Relaxed structures from a DFT study of Cd on Ga's site in Ga2O3 (R-3c)

They can include metastable forms and reference structures, such as a clean host or a free molecule. Learned potentials proposed many of the starting structures, and made any amorphous part.

A periodic cell (CdGa31O48, charge +2, net moment 1 μB), relaxed in HSE06 with forces of up to 0.24 eV/Å left:
80
Lattice="-4.9855 -8.6352 0 -9.971 0 0 -4.9855 -2.8784 -8.9624" pbc="T T T"
Ga -14.958 -8.58 -8.657
Ga -10.022 -8.576 -8.712
Ga -7.536 -4.338 -8.724
Ga -12.252 -4.233 -8.697
O -8.89 -9.945 -7.921
O -16.695 -8.664 -7.881
O -9.202 -7.047 -7.872
O -9.231 -4.457 -7.86
O -7.08 -2.691 -7.911
O -11.563 -2.63 -7.939
O -14.043 -9.971 -7.82
O -11.71 -8.741 -7.821
O -14.207 -6.92 -7.806
O -11.468 -5.747 -7.841
O -6.412 -5.662 -7.816
Cd -5.196 -2.862 -7.303
O -13.512 -4.03 -7.064
Ga -12.45 -7.182 -7.005
Ga -7.482 -7.139 -7.023
Ga -9.904 -2.865 -7.026
Ga -17.322 -9.997 -6.56
Ga -12.514 -10.039 -6.398
Ga -9.975 -5.773 -6.432
Ga -14.976 -5.843 -6.265
O -13.162 -3.202 -5.949
O -15.72 -10.225 -5.588
O -8.226 -8.569 -5.636
O -13.256 -8.518 -5.571
O -15.965 -7.254 -5.566
O -10.951 -7.218 -5.606
O -8.235 -5.923 -5.62
O -10.689 -4.231 -5.582
O -8.473 -2.884 -5.583
O -10.779 -10.224 -5.534
O -13.222 -5.972 -5.529
O -5.771 -4.241 -5.548
Ga -9.96 -8.663 -4.83
Ga -7.547 -4.362 -4.759
Ga -14.972 -8.682 -4.736
Ga -12.368 -4.463 -4.698
Ga -12.482 -7.268 -4.166
Ga -7.484 -7.233 -4.174
Ga -9.981 -2.896 -4.19
Ga -5.137 -2.909 -4.152
O -4.238 -1.383 -3.465
O -9.224 -7.356 -3.398
O -6.747 -5.651 -3.352
O -4.029 -4.302 -3.424
O -11.725 -3.02 -3.372
O -11.508 -8.665 -3.328
O -6.512 -8.667 -3.34
O -14.221 -7.354 -3.32
O -11.72 -5.676 -3.338
O -9.013 -4.333 -3.341
O -6.809 -3.028 -3.308
O -9.252 -1.333 -3.32
Ga -9.969 -5.792 -2.557
Ga -5.002 -5.756 -2.569
Ga -2.554 -1.446 -2.598
Ga -7.53 -1.438 -2.522
Ga -9.998 -8.63 -1.99
Ga -12.486 -4.312 -1.962
Ga -14.986 -8.624 -1.925
Ga -7.503 -4.296 -1.913
O -8.273 -8.782 -1.212
O -10.719 -7.047 -1.175
O -13.47 -5.732 -1.182
O -5.941 -1.462 -1.158
O -5.774 -7.07 -1.08
O -8.485 -5.719 -1.101
O -10.76 -4.468 -1.138
O -5.751 -4.434 -1.138
O -3.236 -2.746 -1.142
O -13.238 -8.775 -1.044
O -8.257 -2.702 -1.014
O -10.899 -1.405 -0.998
Ga -12.446 -7.147 -0.417
Ga -10.028 -2.956 -0.381
Ga -7.553 -7.189 -0.331
Ga -4.968 -2.89 -0.306

A periodic cell (CdGa31O48, charge +1, net moment 2 μB), relaxed in HSE06 with forces of up to 0.14 eV/Å left:
80
Lattice="-4.9855 -8.6352 0 -9.971 0 0 -4.9855 -2.8784 -8.9624" pbc="T T T"
Ga -14.954 -8.637 -8.679
Ga -9.988 -8.592 -8.695
Ga -7.505 -4.358 -8.697
Ga -12.408 -4.324 -8.699
O -8.901 -9.945 -7.87
O -9.209 -7.052 -7.852
O -11.471 -5.769 -7.854
O -14.122 -4.593 -7.867
O -9.224 -4.449 -7.852
O -6.874 -2.742 -7.869
O -13.993 -10.071 -7.839
O -11.701 -8.776 -7.834
O -16.677 -8.742 -7.846
O -14.187 -7.084 -7.843
O -6.484 -5.749 -7.835
O -11.718 -2.744 -7.835
Ga -12.446 -7.197 -7.021
Ga -7.483 -7.184 -7.023
Ga -9.974 -2.891 -7.023
Cd -4.983 -2.88 -7.031
Ga -17.391 -10.031 -6.428
Ga -12.523 -10.047 -6.421
Ga -14.949 -5.83 -6.42
Ga -9.969 -5.758 -6.434
O -15.693 -10.205 -5.598
O -13.231 -8.492 -5.596
O -8.233 -8.504 -5.6
O -15.943 -7.216 -5.595
O -10.949 -7.194 -5.605
O -13.214 -5.89 -5.601
O -8.234 -5.889 -5.607
O -10.726 -4.193 -5.607
O -8.461 -2.882 -5.6
O -10.796 -10.181 -5.524
O -5.726 -4.265 -5.522
O -13.386 -2.829 -5.525
Ga -14.955 -8.638 -4.76
Ga -9.957 -8.604 -4.766
Ga -12.439 -4.348 -4.763
Ga -7.515 -4.325 -4.764
Ga -12.464 -7.202 -4.186
Ga -7.472 -7.198 -4.186
Ga -9.971 -2.876 -4.187
Ga -4.986 -2.876 -4.115
O -11.487 -8.636 -3.356
O -6.493 -8.633 -3.358
O -14.196 -7.328 -3.357
O -9.211 -7.322 -3.367
O -11.704 -5.631 -3.365
O -6.718 -5.632 -3.357
O -8.993 -4.32 -3.366
O -3.995 -4.32 -3.363
O -11.701 -3.004 -3.357
O -6.726 -3.017 -3.36
O -9.218 -1.309 -3.358
O -4.227 -1.3 -3.36
Ga -9.968 -5.759 -2.549
Ga -4.976 -5.764 -2.546
Ga -7.486 -1.445 -2.547
Ga -2.487 -1.431 -2.547
Ga -14.955 -8.636 -1.944
Ga -9.972 -8.636 -1.948
Ga -12.459 -4.317 -1.948
Ga -7.475 -4.322 -1.947
O -13.225 -8.771 -1.102
O -8.241 -8.77 -1.143
O -10.723 -7.068 -1.126
O -5.735 -7.075 -1.102
O -8.459 -5.759 -1.126
O -13.44 -5.749 -1.144
O -10.723 -4.454 -1.128
O -5.735 -4.448 -1.131
O -8.227 -2.758 -1.145
O -3.25 -2.751 -1.129
O -10.947 -1.433 -1.102
O -5.962 -1.446 -1.131
Ga -12.453 -7.188 -0.329
Ga -7.489 -7.195 -0.328
Ga -9.967 -2.893 -0.333
Ga -4.983 -2.881 -0.3

A periodic cell (CdGa31O48, charge -1), relaxed in HSE06 with forces of up to 0.27 eV/Å left:
80
Lattice="-4.9855 -8.6352 0 -9.971 0 0 -4.9855 -2.8784 -8.9624" pbc="T T T"
Ga -14.954 -8.636 -8.659
Ga -9.969 -8.594 -8.681
Ga -12.424 -4.338 -8.68
Ga -7.511 -4.34 -8.681
O -8.853 -9.876 -7.887
O -14.092 -4.663 -7.886
O -6.96 -2.731 -7.886
O -14.03 -10.052 -7.825
O -11.693 -8.767 -7.837
O -16.642 -8.727 -7.825
O -14.191 -7.127 -7.824
O -9.197 -7.037 -7.847
O -11.464 -5.787 -7.849
O -6.497 -5.747 -7.837
O -9.244 -4.446 -7.848
O -11.714 -2.756 -7.837
Cd -4.984 -2.879 -7.243
Ga -12.465 -7.208 -7.017
Ga -7.465 -7.194 -7.017
Ga -9.976 -2.871 -7.017
Ga -17.449 -10.062 -6.42
Ga -12.473 -10.085 -6.419
Ga -14.941 -5.763 -6.42
Ga -9.969 -5.758 -6.432
O -15.711 -10.205 -5.588
O -13.22 -8.512 -5.587
O -8.232 -8.493 -5.585
O -15.932 -7.197 -5.587
O -10.947 -7.194 -5.6
O -13.204 -5.899 -5.585
O -8.236 -5.889 -5.601
O -10.724 -4.196 -5.601
O -8.472 -2.887 -5.583
O -10.793 -10.158 -5.516
O -5.749 -4.276 -5.515
O -13.366 -2.845 -5.515
Ga -14.955 -8.637 -4.78
Ga -9.978 -8.632 -4.772
Ga -12.453 -4.314 -4.772
Ga -7.476 -4.33 -4.771
Ga -4.983 -2.88 -4.267
Ga -12.464 -7.191 -4.184
Ga -7.48 -7.202 -4.185
Ga -9.962 -2.88 -4.184
O -6.493 -8.637 -3.357
O -14.199 -7.326 -3.357
O -9.222 -7.315 -3.369
O -11.693 -5.622 -3.369
O -8.991 -4.333 -3.37
O -3.992 -4.304 -3.361
O -6.711 -3.023 -3.36
O -9.213 -1.307 -3.356
O -4.244 -1.308 -3.36
O -11.505 -8.615 -3.321
O -6.727 -5.659 -3.319
O -11.673 -2.997 -3.32
Ga -2.508 -1.429 -2.55
Ga -9.969 -5.758 -2.531
Ga -4.964 -5.748 -2.55
Ga -7.476 -1.462 -2.55
Ga -9.989 -8.637 -1.96
Ga -12.451 -4.302 -1.96
Ga -7.466 -4.336 -1.96
Ga -14.954 -8.637 -1.943
O -8.261 -8.769 -1.171
O -13.427 -5.733 -1.171
O -8.218 -2.778 -1.172
O -13.23 -8.768 -1.093
O -10.736 -7.067 -1.123
O -5.734 -7.082 -1.093
O -8.455 -5.769 -1.121
O -5.73 -4.452 -1.12
O -10.716 -4.442 -1.123
O -3.251 -2.744 -1.118
O -10.943 -1.429 -1.094
O -5.97 -1.448 -1.119
Ga -12.464 -7.166 -0.297
Ga -7.503 -7.217 -0.297
Ga -9.939 -2.893 -0.297
Ga -4.984 -2.88 -0.297

A periodic cell (CdGa31O48, charge +3), relaxed in HSE06 with forces of up to 0.23 eV/Å left:
80
Lattice="-4.9855 -8.6352 0 -9.971 0 0 -4.9855 -2.8784 -8.9624" pbc="T T T"
Ga -12.223 -4.22 -8.762
Ga -14.965 -8.589 -8.668
Ga -10.023 -8.608 -8.697
Ga -7.545 -4.347 -8.724
O -11.562 -2.629 -7.953
O -8.945 -10.017 -7.915
O -16.71 -8.652 -7.902
O -9.233 -7.048 -7.872
O -9.244 -4.459 -7.861
O -7.08 -2.683 -7.901
O -14.03 -9.97 -7.814
O -11.72 -8.745 -7.816
O -14.211 -6.925 -7.815
O -11.505 -5.71 -7.823
O -6.418 -5.668 -7.809
Cd -5.213 -2.957 -7.328
Ga -12.455 -7.175 -7.007
Ga -7.51 -7.132 -7.032
O -13.465 -3.902 -6.968
Ga -9.907 -2.859 -7.027
Ga -17.312 -9.952 -6.576
Ga -12.504 -10.021 -6.386
Ga -9.983 -5.771 -6.428
Ga -14.989 -5.91 -6.273
O -13.045 -3.17 -5.923
O -8.237 -8.555 -5.65
O -15.721 -10.222 -5.59
O -13.259 -8.505 -5.565
O -15.984 -7.281 -5.564
O -10.963 -7.209 -5.604
O -8.24 -5.91 -5.63
O -10.71 -4.231 -5.567
O -5.74 -4.242 -5.613
O -8.474 -2.883 -5.593
O -10.759 -10.24 -5.537
O -13.236 -5.949 -5.543
Ga -9.963 -8.666 -4.84
Ga -7.562 -4.353 -4.76
Ga -14.972 -8.688 -4.723
Ga -12.373 -4.496 -4.632
Ga -12.481 -7.284 -4.169
Ga -7.486 -7.237 -4.18
Ga -9.992 -2.89 -4.19
Ga -5.135 -2.882 -4.119
O -4.223 -1.373 -3.459
O -9.224 -7.356 -3.404
O -6.736 -5.635 -3.397
O -4.044 -4.297 -3.424
O -11.727 -3.031 -3.353
O -11.5 -8.672 -3.334
O -6.51 -8.667 -3.33
O -14.219 -7.352 -3.325
O -11.731 -5.7 -3.31
O -9.022 -4.328 -3.346
O -6.815 -3.036 -3.327
O -9.26 -1.335 -3.319
Ga -9.961 -5.794 -2.557
Ga -5.008 -5.762 -2.561
Ga -7.532 -1.438 -2.551
Ga -2.547 -1.447 -2.597
Ga -9.992 -8.627 -1.998
Ga -14.985 -8.619 -1.926
Ga -12.481 -4.321 -1.926
Ga -7.499 -4.288 -1.915
O -8.264 -8.784 -1.195
O -10.707 -7.052 -1.165
O -13.478 -5.737 -1.164
O -5.916 -1.478 -1.185
O -13.226 -8.78 -1.056
O -5.783 -7.063 -1.101
O -8.484 -5.715 -1.119
O -10.752 -4.47 -1.131
O -5.759 -4.438 -1.133
O -3.229 -2.748 -1.139
O -8.249 -2.697 -1.028
O -10.882 -1.387 -0.955
Ga -12.446 -7.143 -0.414
Ga -10.012 -2.958 -0.385
Ga -7.558 -7.176 -0.348
Ga -4.963 -2.905 -0.31

A periodic cell (CdGa31O48, charge +3), relaxed in HSE06 with forces of up to 0.54 eV/Å left:
80
Lattice="-4.9855 -8.6352 0 -9.971 0 0 -4.9855 -2.8784 -8.9624" pbc="T T T"
Ga -12.222 -4.237 -8.776
Ga -9.975 -8.576 -8.665
Ga -14.958 -8.526 -8.731
Ga -7.568 -4.332 -8.719
O -8.832 -9.935 -7.927
O -16.623 -8.62 -7.883
O -9.191 -7.029 -7.868
O -9.253 -4.478 -7.85
O -11.567 -2.661 -7.938
O -7.31 -2.587 -7.926
O -11.714 -8.747 -7.835
O -14.214 -6.923 -7.804
O -11.493 -5.732 -7.84
O -6.435 -5.643 -7.783
O -14.122 -9.985 -7.639
Cd -5.274 -2.804 -7.504
O -13.548 -4.093 -7.085
Ga -12.456 -7.186 -7.02
Ga -7.47 -7.116 -7.016
Ga -9.98 -2.969 -6.935
Ga -17.327 -9.921 -6.633
Ga -9.982 -5.807 -6.431
Ga -12.497 -10.047 -6.309
Ga -14.993 -5.837 -6.229
O -13.148 -3.331 -6.081
O -15.763 -10.234 -5.593
O -10.757 -10.243 -5.584
O -13.271 -8.527 -5.556
O -8.22 -8.544 -5.64
O -10.962 -7.233 -5.61
O -8.251 -5.922 -5.6
O -10.736 -4.249 -5.563
O -5.77 -4.226 -5.56
O -15.973 -7.253 -5.54
O -13.231 -5.989 -5.518
O -8.498 -2.904 -5.543
Ga -9.956 -8.677 -4.852
Ga -7.532 -4.378 -4.756
Ga -14.994 -8.692 -4.735
Ga -12.395 -4.516 -4.634
Ga -12.49 -7.288 -4.167
Ga -7.483 -7.234 -4.172
Ga -5.169 -2.926 -4.188
Ga -9.977 -2.909 -4.146
O -4.256 -1.4 -3.526
O -9.223 -7.364 -3.396
O -4.016 -4.286 -3.434
O -11.727 -3.017 -3.363
O -11.494 -8.673 -3.343
O -6.509 -8.684 -3.316
O -14.221 -7.355 -3.318
O -11.723 -5.701 -3.311
O -6.746 -5.662 -3.319
O -9.011 -4.348 -3.319
O -6.817 -3.036 -3.32
O -9.262 -1.342 -3.304
Ga -2.615 -1.443 -2.661
Ga -9.969 -5.802 -2.588
Ga -4.978 -5.745 -2.562
Ga -7.514 -1.442 -2.545
Ga -10.008 -8.61 -1.996
Ga -14.947 -8.638 -1.943
Ga -12.463 -4.294 -1.933
Ga -7.487 -4.296 -1.913
O -8.261 -8.776 -1.25
O -13.452 -5.702 -1.18
O -3.206 -2.709 -1.151
O -5.901 -1.474 -1.191
O -13.186 -8.774 -1.086
O -5.7 -7.082 -1.072
O -10.703 -7.025 -1.15
O -8.476 -5.739 -1.07
O -10.728 -4.413 -1.146
O -5.738 -4.439 -1.135
O -8.238 -2.703 -1.025
O -10.785 -1.275 -0.757
Ga -7.453 -7.175 -0.473
Ga -12.458 -7.135 -0.414
Ga -9.997 -2.92 -0.329
Ga -4.958 -2.902 -0.313

A periodic cell (CdGa31O48, net moment 1 μB), relaxed in HSE06 with forces of up to 0.26 eV/Å left:
80
Lattice="-4.9855 -8.6352 0 -9.971 0 0 -4.9855 -2.8784 -8.9624" pbc="T T T"
Ga -14.962 -8.628 -8.672
Ga -9.98 -8.597 -8.689
Ga -12.403 -4.326 -8.699
Ga -7.513 -4.334 -8.68
O -8.872 -9.922 -7.878
O -11.473 -5.775 -7.852
O -14.108 -4.616 -7.879
O -6.941 -2.728 -7.887
O -14.034 -10.045 -7.833
O -11.698 -8.765 -7.837
O -16.665 -8.737 -7.831
O -14.19 -7.078 -7.835
O -9.206 -7.049 -7.848
O -6.488 -5.745 -7.835
O -9.243 -4.45 -7.85
O -11.716 -2.752 -7.835
Cd -4.993 -2.88 -7.123
Ga -12.451 -7.201 -7.015
Ga -7.476 -7.19 -7.019
Ga -9.975 -2.877 -7.018
Ga -17.427 -10.068 -6.401
Ga -12.51 -10.075 -6.446
Ga -14.953 -5.802 -6.405
Ga -9.967 -5.755 -6.432
O -15.7 -10.207 -5.588
O -13.222 -8.506 -5.597
O -8.231 -8.5 -5.594
O -15.938 -7.213 -5.589
O -10.945 -7.194 -5.604
O -13.21 -5.893 -5.595
O -8.232 -5.889 -5.604
O -10.721 -4.196 -5.6
O -8.467 -2.885 -5.589
O -10.788 -10.172 -5.544
O -5.734 -4.268 -5.526
O -13.364 -2.843 -5.493
Ga -14.95 -8.642 -4.77
Ga -9.962 -8.616 -4.772
Ga -12.444 -4.321 -4.766
Ga -7.49 -4.325 -4.769
Ga -12.464 -7.194 -4.188
Ga -7.474 -7.201 -4.184
Ga -9.966 -2.879 -4.182
Ga -4.962 -2.885 -4.196
O -11.495 -8.631 -3.351
O -6.491 -8.637 -3.358
O -14.195 -7.328 -3.358
O -9.217 -7.317 -3.372
O -11.697 -5.627 -3.368
O -8.986 -4.326 -3.366
O -3.991 -4.319 -3.353
O -6.708 -3.019 -3.367
O -9.213 -1.308 -3.355
O -4.241 -1.301 -3.363
O -6.722 -5.645 -3.338
O -11.674 -3.004 -3.316
Ga -7.478 -1.457 -2.554
Ga -9.967 -5.759 -2.542
Ga -4.97 -5.758 -2.545
Ga -2.499 -1.432 -2.548
Ga -9.981 -8.636 -1.959
Ga -12.456 -4.309 -1.952
Ga -7.469 -4.331 -1.953
Ga -14.954 -8.634 -1.944
O -8.257 -8.771 -1.169
O -13.434 -5.744 -1.153
O -8.225 -2.766 -1.156
O -13.224 -8.772 -1.101
O -10.733 -7.067 -1.129
O -5.735 -7.077 -1.098
O -8.458 -5.764 -1.12
O -10.72 -4.452 -1.123
O -5.733 -4.449 -1.124
O -3.248 -2.746 -1.118
O -10.945 -1.424 -1.095
O -5.965 -1.449 -1.131
Ga -12.457 -7.18 -0.311
Ga -7.501 -7.217 -0.307
Ga -9.966 -2.888 -0.329
Ga -4.98 -2.882 -0.299

A periodic cell (CdGa31O48, charge +3), relaxed in DD-RSH-CAM with forces of up to 0.12 eV/Å left:
80
Lattice="-4.9855 -8.6352 0 -9.971 0 0 -4.9855 -2.8784 -8.9624" pbc="T T T"
Ga -12.184 -4.23 -8.809
Ga -14.961 -8.595 -8.68
Ga -10.016 -8.613 -8.696
Ga -7.554 -4.344 -8.728
O -11.569 -2.645 -7.95
O -8.908 -10.01 -7.912
O -16.701 -8.643 -7.9
O -9.239 -7.046 -7.876
O -9.25 -4.458 -7.859
O -7.076 -2.683 -7.9
O -14.034 -9.971 -7.831
O -11.714 -8.743 -7.814
O -14.213 -6.914 -7.812
O -11.513 -5.704 -7.833
O -6.433 -5.669 -7.809
Cd -5.212 -2.949 -7.339
Ga -12.456 -7.17 -7.008
Ga -7.518 -7.118 -7.031
Ga -9.904 -2.847 -7.035
O -13.449 -3.819 -6.9
Ga -17.297 -9.907 -6.589
Ga -12.5 -10.024 -6.392
Ga -9.995 -5.753 -6.435
Ga -15.004 -5.916 -6.251
O -13.043 -3.132 -5.902
O -15.718 -10.215 -5.607
O -13.258 -8.505 -5.569
O -8.24 -8.537 -5.649
O -15.99 -7.286 -5.555
O -10.967 -7.204 -5.608
O -8.249 -5.907 -5.631
O -10.737 -4.225 -5.561
O -5.731 -4.247 -5.606
O -8.484 -2.882 -5.596
O -10.761 -10.242 -5.533
O -13.242 -5.937 -5.548
Ga -9.968 -8.658 -4.841
Ga -7.56 -4.357 -4.764
Ga -14.973 -8.693 -4.72
Ga -12.375 -4.513 -4.6
Ga -12.485 -7.286 -4.171
Ga -7.489 -7.24 -4.178
Ga -9.994 -2.903 -4.2
Ga -5.149 -2.877 -4.119
O -4.229 -1.37 -3.461
O -9.224 -7.36 -3.4
O -6.734 -5.641 -3.389
O -9.022 -4.34 -3.353
O -4.035 -4.293 -3.43
O -11.505 -8.678 -3.338
O -6.514 -8.678 -3.328
O -14.224 -7.356 -3.32
O -11.731 -5.71 -3.304
O -11.722 -3.034 -3.343
O -6.822 -3.044 -3.341
O -9.262 -1.337 -3.33
Ga -9.963 -5.8 -2.55
Ga -5.006 -5.761 -2.55
Ga -2.556 -1.452 -2.593
Ga -7.539 -1.447 -2.563
Ga -9.984 -8.625 -2.008
Ga -14.987 -8.627 -1.93
Ga -12.478 -4.323 -1.919
Ga -7.502 -4.303 -1.929
O -8.264 -8.789 -1.195
O -10.721 -7.055 -1.169
O -13.479 -5.734 -1.164
O -5.902 -1.49 -1.203
O -13.221 -8.791 -1.055
O -5.773 -7.075 -1.079
O -8.482 -5.723 -1.116
O -10.749 -4.476 -1.134
O -5.756 -4.445 -1.147
O -3.225 -2.748 -1.135
O -8.245 -2.708 -1.045
O -10.863 -1.39 -0.937
Ga -12.455 -7.154 -0.401
Ga -10.011 -2.971 -0.382
Ga -7.555 -7.18 -0.333
Ga -4.956 -2.921 -0.315

A periodic cell (CdGa31O48, charge +3, net moment 2 μB), relaxed in DD-RSH-CAM with forces of up to 0.17 eV/Å left:
80
Lattice="-4.9855 -8.6352 0 -9.971 0 0 -4.9855 -2.8784 -8.9624" pbc="T T T"
Ga -12.226 -4.188 -8.763
Ga -14.909 -8.549 -8.67
Ga -10.1 -8.519 -8.741
Ga -7.527 -4.349 -8.724
O -8.957 -9.876 -7.907
O -16.666 -8.648 -7.936
O -9.239 -7.028 -7.888
O -9.24 -4.469 -7.862
O -7.124 -2.705 -7.923
O -11.534 -2.603 -7.928
O -14.047 -9.953 -7.81
O -11.74 -8.718 -7.804
O -14.215 -6.894 -7.803
O -11.501 -5.703 -7.838
O -6.44 -5.684 -7.792
Cd -5.247 -2.866 -7.244
O -13.434 -4.083 -7.063
Ga -12.464 -7.148 -6.989
Ga -7.525 -7.143 -7.043
Ga -9.856 -2.879 -7.039
Ga -17.146 -9.949 -6.603
Ga -12.537 -10.018 -6.41
Ga -9.994 -5.768 -6.433
Ga -15.025 -5.892 -6.229
O -13.097 -3.29 -6.097
O -8.288 -8.666 -5.826
O -15.677 -10.226 -5.551
O -10.961 -7.22 -5.604
O -8.248 -5.951 -5.61
O -10.738 -4.234 -5.567
O -8.484 -2.9 -5.588
O -10.82 -10.232 -5.518
O -13.27 -8.514 -5.545
O -16.01 -7.304 -5.542
O -13.248 -5.983 -5.504
O -5.749 -4.277 -5.504
Ga -9.954 -8.684 -4.867
Ga -7.543 -4.373 -4.774
Ga -14.964 -8.684 -4.676
Ga -12.372 -4.529 -4.616
Ga -12.482 -7.3 -4.166
Ga -9.984 -2.909 -4.189
Ga -7.455 -7.196 -4.132
Ga -5.167 -2.928 -4.132
O -4.239 -1.396 -3.513
O -9.212 -7.384 -3.447
O -9.01 -4.349 -3.352
O -4.011 -4.296 -3.419
O -11.729 -3.03 -3.367
O -11.527 -8.678 -3.3
O -6.525 -8.672 -3.335
O -14.224 -7.364 -3.291
O -11.717 -5.715 -3.309
O -6.734 -5.647 -3.325
O -6.823 -3.053 -3.319
O -9.255 -1.336 -3.282
Ga -9.954 -5.803 -2.566
Ga -4.978 -5.753 -2.56
Ga -7.522 -1.481 -2.562
Ga -2.579 -1.444 -2.617
Ga -9.997 -8.63 -2.029
Ga -14.974 -8.617 -1.885
Ga -12.467 -4.286 -1.936
Ga -7.501 -4.305 -1.928
O -8.282 -8.789 -1.241
O -10.672 -7.045 -1.197
O -13.466 -5.7 -1.173
O -5.938 -1.45 -1.182
O -5.775 -7.059 -1.054
O -8.474 -5.722 -1.107
O -10.737 -4.454 -1.142
O -5.752 -4.405 -1.149
O -3.231 -2.726 -1.143
O -8.245 -2.673 -1.043
O -13.27 -8.679 -0.904
O -10.867 -1.386 -0.937
Ga -12.373 -7.06 -0.453
Ga -10.006 -2.946 -0.376
Ga -7.57 -7.217 -0.336
Ga -4.967 -2.868 -0.304

A periodic cell (CdGa31O48, charge +2, net moment 1 μB), relaxed in DD-RSH-CAM with forces of up to 0.15 eV/Å left:
80
Lattice="-4.9855 -8.6352 0 -9.971 0 0 -4.9855 -2.8784 -8.9624" pbc="T T T"
Ga -10.089 -8.516 -8.772
Ga -14.944 -8.57 -8.659
Ga -7.524 -4.34 -8.736
Ga -12.268 -4.219 -8.649
O -8.896 -9.867 -7.953
O -16.686 -8.684 -7.88
O -9.199 -7.059 -7.883
O -9.224 -4.475 -7.871
O -7.103 -2.703 -7.925
O -11.541 -2.61 -7.922
O -14.045 -9.965 -7.807
O -11.726 -8.731 -7.823
O -14.214 -6.924 -7.806
O -11.454 -5.755 -7.84
O -6.417 -5.668 -7.808
Cd -5.236 -2.867 -7.25
O -13.521 -4.047 -7.128
Ga -12.459 -7.17 -6.998
Ga -7.482 -7.156 -7.031
Ga -9.869 -2.888 -7.027
Ga -17.234 -10.047 -6.531
Ga -12.528 -10.033 -6.402
Ga -9.978 -5.79 -6.439
Ga -14.986 -5.837 -6.248
O -13.166 -3.209 -6.008
O -8.238 -8.634 -5.697
O -15.67 -10.228 -5.556
O -13.253 -8.513 -5.561
O -15.973 -7.266 -5.558
O -10.948 -7.23 -5.603
O -8.236 -5.952 -5.621
O -10.68 -4.235 -5.593
O -8.466 -2.898 -5.582
O -10.809 -10.221 -5.522
O -13.224 -5.975 -5.53
O -5.778 -4.277 -5.476
Ga -9.958 -8.683 -4.837
Ga -7.542 -4.382 -4.756
Ga -14.954 -8.671 -4.706
Ga -12.373 -4.452 -4.732
Ga -12.467 -7.263 -4.174
Ga -7.475 -7.233 -4.174
Ga -9.968 -2.896 -4.19
Ga -5.163 -2.925 -4.147
O -4.254 -1.391 -3.467
O -9.22 -7.372 -3.422
O -11.709 -5.665 -3.359
O -4.014 -4.293 -3.427
O -11.726 -3.015 -3.39
O -11.522 -8.66 -3.302
O -6.513 -8.668 -3.337
O -14.22 -7.355 -3.319
O -6.75 -5.665 -3.326
O -9.012 -4.34 -3.344
O -6.819 -3.028 -3.285
O -9.243 -1.326 -3.294
Ga -9.968 -5.798 -2.563
Ga -4.986 -5.75 -2.595
Ga -2.564 -1.448 -2.601
Ga -7.527 -1.442 -2.489
Ga -10.002 -8.638 -2.009
Ga -12.486 -4.301 -1.993
Ga -14.987 -8.624 -1.91
Ga -7.512 -4.293 -1.922
O -8.282 -8.781 -1.227
O -10.696 -7.039 -1.19
O -13.467 -5.716 -1.208
O -5.753 -4.406 -1.154
O -3.238 -2.738 -1.152
O -5.766 -7.069 -1.052
O -8.483 -5.72 -1.1
O -10.764 -4.467 -1.135
O -5.962 -1.438 -1.135
O -13.262 -8.723 -0.977
O -8.264 -2.689 -1.008
O -10.899 -1.408 -0.994
Ga -12.404 -7.095 -0.443
Ga -10.03 -2.959 -0.368
Ga -7.568 -7.202 -0.323
Ga -4.97 -2.861 -0.302

A periodic cell (CdGa31O48, charge +1, net moment 2 μB), relaxed in DD-RSH-CAM with forces of up to 0.17 eV/Å left:
80
Lattice="-4.9855 -8.6352 0 -9.971 0 0 -4.9855 -2.8784 -8.9624" pbc="T T T"
Ga -14.95 -8.637 -8.675
Ga -10.001 -8.592 -8.712
Ga -7.5 -4.361 -8.7
Ga -12.343 -4.311 -8.746
O -8.9 -9.948 -7.892
O -9.214 -7.058 -7.853
O -11.466 -5.763 -7.858
O -14.063 -4.639 -7.879
O -9.22 -4.452 -7.85
O -6.87 -2.748 -7.884
O -13.988 -10.058 -7.825
O -11.702 -8.762 -7.831
O -16.672 -8.738 -7.838
O -14.19 -7.047 -7.834
O -6.476 -5.758 -7.839
O -11.694 -2.743 -7.849
Ga -12.439 -7.188 -7.009
Ga -7.494 -7.186 -7.019
Ga -9.961 -2.887 -7.014
Cd -4.987 -2.871 -7.023
Ga -17.385 -10.03 -6.437
Ga -12.499 -10.043 -6.401
Ga -14.979 -5.85 -6.384
Ga -9.968 -5.754 -6.432
O -15.694 -10.204 -5.592
O -13.238 -8.485 -5.59
O -8.239 -8.508 -5.604
O -15.954 -7.235 -5.582
O -10.957 -7.183 -5.602
O -13.229 -5.885 -5.601
O -8.234 -5.892 -5.608
O -10.727 -4.193 -5.606
O -8.461 -2.882 -5.595
O -10.813 -10.155 -5.484
O -5.737 -4.274 -5.542
O -13.373 -2.832 -5.547
Ga -9.975 -8.613 -4.766
Ga -12.444 -4.345 -4.76
Ga -7.514 -4.328 -4.757
Ga -14.955 -8.646 -4.743
Ga -12.47 -7.201 -4.186
Ga -7.483 -7.207 -4.189
Ga -9.975 -2.879 -4.194
Ga -5.003 -2.859 -4.138
O -14.201 -7.325 -3.351
O -9.218 -7.319 -3.37
O -11.711 -5.626 -3.371
O -6.727 -5.639 -3.356
O -8.998 -4.323 -3.367
O -4.008 -4.306 -3.367
O -11.702 -3.002 -3.353
O -6.731 -3.021 -3.352
O -9.221 -1.311 -3.354
O -4.226 -1.306 -3.354
O -11.496 -8.617 -3.328
O -6.495 -8.636 -3.35
Ga -7.487 -1.444 -2.56
Ga -9.974 -5.761 -2.544
Ga -4.981 -5.757 -2.549
Ga -2.493 -1.429 -2.543
Ga -9.967 -8.631 -1.96
Ga -12.468 -4.317 -1.963
Ga -7.474 -4.326 -1.954
Ga -14.955 -8.632 -1.94
O -13.439 -5.748 -1.15
O -13.218 -8.772 -1.096
O -8.242 -8.767 -1.143
O -10.719 -7.068 -1.124
O -5.744 -7.073 -1.107
O -8.461 -5.754 -1.118
O -10.733 -4.465 -1.134
O -5.737 -4.447 -1.129
O -8.228 -2.761 -1.148
O -3.239 -2.755 -1.121
O -5.943 -1.456 -1.142
O -10.935 -1.44 -1.098
Ga -9.978 -2.919 -0.368
Ga -12.447 -7.179 -0.333
Ga -7.494 -7.196 -0.313
Ga -4.967 -2.891 -0.293
